[PET-OMat-S (machine-learned potential)] kesterite-type ZnCu2GeTe4, cobalt incorporated on the zinc sublattice (CoZn), substituted fraction x = 1/4: substitution energy = 1.1 eV
[PBEsol] Co4Ir6RuMo (P-1): ΔE_mix vs. C2/m RuIr3Co2 and C2/m MoIr3Co2 = -15.03 meV atom⁻¹, νH = 0.253, speed of sound (longitudinal, polycrystalline) = 5.757 km/s, transverse sound velocity vt of the polycrystalline aggregate = 3.312 km/s, elastic Debye temperature θD = 466.5 K
[PBEsol+D3] Sn2Ge2S3Se5 (Pm), 2D slab, thickness of 3 layers (remark: doubtful): electron affinity = 5.8 eV
[r2SCAN] Ga3IrY2 (P6_3/mmc), (10-10)-oriented surface, d_slab = 4.7 Å: surface energy = 1.2 J m⁻²
[HSE06] Zn2Cd3S2Te3 (Imm2), neutral cadmium self-interstitial (Cd_i), 30 atoms per supercell: calculated largest eigenvalue gap in the neighborhood of the Fermi level = 0.355 eV, calculated energy gap between occupied and unoccupied states = 0.000 eV
[r2SCAN] AlGa4N2P3 (R3m), germanium incorporated on the gallium sublattice (GeGa) (site 3 of 4), substituted fraction x = 1/12: substitution energy = 1.6 eV
[OFR2] YCuBC (P4/nmm): near-Fermi-level density of states (DOS, window half-width ≈ 0.2 eV) = 0.267 states/eV per atom
[HSE06] NiWO4 (P2/c) (remark: not the ground state): largest local magnetic moment (spin contribution) = 1.757 Bohr magnetons; vs lab value: ordered moment 2.25 μB (for Ni, by neutron diffraction, on a single crystal)